Crystal  Symmetry  observed  Functional  Average volume per atom [Å3/atom]
ZrSn2GeO8  I-4  -  DFT-PBEsol  10.9
omega-phase Ti  -  Ti (P63/mmc): volume 17.64 Å³/atom (diffraction)  MACE-MPA-0 (machine-learned potential)  17.0
face-centered cubic Ni  -  volume 10.94 Å³/atom (293 K, diffraction)  ADP (force field)  10.9
rutile-type ZrO2  P42/mnm  ZrO2 (P21/c): volume 11.70 Å³/atom (diffraction)  MACE-MPA-0 (machine-learned potential)  13.3
Cd5S4Te  I-4m2  -  PET-OMat-S (machine-learned potential)  28.0
monoclinic MgO3Zn2  Cm  -  PBE+D3  12.2
monoclinic BiSb3Se2Te4  Pm  -  SevenNet-l3i5+D3(BJ) (machine-learned potential)  29.9
CdI2-type Se2Sn  -  volume 25.74 Å³/atom (diffraction)  PET-MAD-S 1.6+D3(BJ) (machine-learned potential)  26.1
orthorhombic N5Sc3Y2  Immm  -  DFT-PBEsol  12.5
rhombohedral F3Rh  R-3c  volume 11.64 Å³/atom (diffraction)  DFT-PBEsol  11.7
monoclinic AlGa2In2N6Sc  Cm  -  DFT-PBE  13.4
AlB2-type B2Lu  P6/mmm  volume 11.26 Å³/atom (diffraction)  MACE-MPA-0 (machine-learned potential)  11.2